Simulation summary

A nanosheet of GeSSe5Sn2 (space group #8) (1-layer) was studied in DFT-LDA (remark: doubtful), where its conduction band minimum below the vacuum level equals 5.76 eV.
Within PBE+D3, a sheet of Bi3SbTe6 (space group Pm) (2 layers) (remark: doubtful) is found to have a valence band maximum below the vacuum level of 4.98 eV.
A nanosheet of STeW (space group #164) (5L) was studied in PBE+D3(BJ) (remark: doubtful: the gap is so narrow that the bands may be inverted), where its m_e* equals 0.66 m_0.
The point defect Bi_S in LuNaS2 (space group #166) (substituted fraction x = 1/14) was studied in WC, where its net spin magnetisation per cell equals 1 μB and its maximum local spin moment equals 0.482 μB.
Within DFT (PBEsol), the neutral point defect V_Ba in Ba2Cu2LaO8Ta (space group #123) (cell size N_atoms = 28) is found to have a DOS within ~0.4 eV of E_F of 0.382 states/eV per atom.
Within DFT (PBEsol), the (010) surface of In6As5Sb (space group Cm) (13.1 Å film) is found to have a valence band maximum below the vacuum level of 4.74 eV.
Within DFT (PBEsol), GeHfO8Sn2 (space group #10) is found to have an elastic Debye temperature θ_D of 540.5 K.
Within PET-OMat-S (machine-learned potential), AlAs is found to have a volume per atom of 23.6 Å^3/atom. Experimentally, it has a volume of 22.67 Å³/atom (diffraction).